Computed values

[r2SCAN] CoSnF₆ in #148: bulk modulus = 29 GPa
[GW (G0W0 from r²SCAN)] Au₂AlGaSSe₃ in #1, lattice fixed to that of Ag₂AlGaSSe₃: calculated band gap = 2.4 eV
[HISS] Cr₄AuGeC₂ in #187: density of states within about 0.2 eV of the Fermi level = 0.379 states/eV per atom
[HSE06] RbK₂Cu₃P₂ in #166, +1.5% [112̄0] uniaxial strain: calculated band gap = 2.1 eV
[vdW-DF-C09] HfMgTi₂As₂ in #107 (remark: doubtful: the average over energy may be far from the value at the Fermi level itself, and can even change the other way): density of states within about 0.2 eV of the Fermi level = 0.982 states/eV per atom
[HSE06] Rb₂TeO₂F₄ in #87, -2.25% [100] uniaxial strain: reflectance at 589 nm = 3.537 %, refractive index at 589 nm = 1.463, extinction coefficient at 589 nm = 0.000, refractive index at 193 nm = 1.649
[r²SCAN+rVV10] Ti₂S₂SeTe in #8: density of states within about 0.2 eV of the Fermi level = 0.282 states/eV per atom
[r2SCAN] Lu₅Se₄S in #139: lattice constant a = 3.895 Å, lattice constant c = 28.49 Å, density = 9.395 g/cm³, mean distance to the nearest neighbour = 2.720 Å, shortest distance from Lu to its first shell of neighbours = 2.569 Å, longest distance from Lu to its first shell of neighbours = 3.056 Å
[TM] CuAuBiSn2 in P3m1 (remark: doubtful: the cell isn't fully relaxed): volume = 23 Å³/atom
[PBEsol] Pd₄AgCuAl₂ in #166: density = 9.565 g/cm³, mean distance to the nearest neighbour = 2.574 Å, lattice constant a = 4.291 Å, lattice constant c = 21.27 Å, mean distance from the Pd site to its 14 nearest neighbours = 2.815 Å
[LDA] Ag₂PtI₃Br in #38 (remark: without LO-TO splitting): top optical phonon = 239 cm-1
[PET-OMAD-S (machine-learned potential)] La3Rh4Si4 in Immm: lowest optical phonon at the zone centre (negative if imaginary) = 41.43 cm⁻¹
[LDA] Fe2Co2Si in R-3m: volume = 10 Å³/atom
[PBEsol+DMFT] Sr₄CoAg₃ in #166 (remark: not the ground state): largest lasting moment of a d shell in the paramagnet = 1.474 μB, largest instantaneous moment of a d shell = 1.714 μB, mass enhancement of the quasiparticles = 2.803
[HISS] TmMg₃ in #221, lattice fixed to that of TmIn₃: calculated band gap = 0.0 eV
[PBEsol] Cu₂CdSnTe₄ in #39: bulk modulus = 49 GPa
[MS-PBEl] Ni₈Bi₂P in #71: density of states within about 0.4 eV of the Fermi level = 0.841 states/eV per atom
[PBEsol] Pt₃Ni in #123: lattice constant a = 2.728 Å, lattice constant c = 7.502 Å, density = 19.15 g/cm³, mean distance to the nearest neighbour = 2.622 Å, shortest distance from Pt to its first shell of neighbours = 2.586 Å, longest distance from Pt to its first shell of neighbours = 2.799 Å
[optPBE-vdW] Pb₂CdSnSe₄ in #156: mean electron mass = 0.42 m_e
[HSE06] Ta8In in I4/mmm: volume = 18 Å³/atom
[r2SCAN] Mg4Cd4Te3SSe4 in P1: mean electron mass = 0.26 m_e
[MN15-L] Ge₈H₂₄N₆NiO₄ in #2: calculated band gap = 1.9 eV
[SOGGA11] C₆H₆Br₂As₂O in #2 (remark: doubtful): hole mass (harmonic mean over directions) = 3.197 m_e
[HSE06] Ag₆SbNbS₈ in #115: calculated band gap = 2.6 eV
[TM] Sr₂ZrPt₃Sb₄ in #115, under biaxial strain of -2.4% in the (001) plane: density of states within about 0.2 eV of the Fermi level = 0.462 states/eV per atom, mean in-plane stress, positive in tension = -2.474 GPa
[r2SCAN] TaRuNi₄ in #216: energy of formation = -0.2 eV/atom
[rev-vdW-DF2] CoIr₅Si₃ in #119 (remark: doubtful: it includes the strain energy of another functional's geometry): energy of formation = -0.4 eV/atom
[rev-vdW-DF2] TeAsI in #11, under biaxial strain of -1.2% in the (100) plane: volume = 32 Å³/atom
[MACE-MPA-0 (machine-learned potential)] ZnScBi in P4/nmm (remark: doubtful: it relaxed to a cell whose proportions differ from the given one's by over 8%): lowest optical phonon at the zone centre (negative if imaginary) = 54.01 cm⁻¹
[r2SCAN] MgSiO3 in P21/c: mean electron mass = 0.44 m_e
[rVV10] C₅H₆N₂O₅ in #2, at a pressure of 4 GPa: volume = 8 Å³/atom; vs experiment: C5H6N2O5 (P-1) at ambient pressure: volume = 9.51 Å³/atom (298 K, diffraction)
[PET-OMat-S (machine-learned potential)] Ga5InN6 in Pmm2: elastic Debye temperature = 563.2 K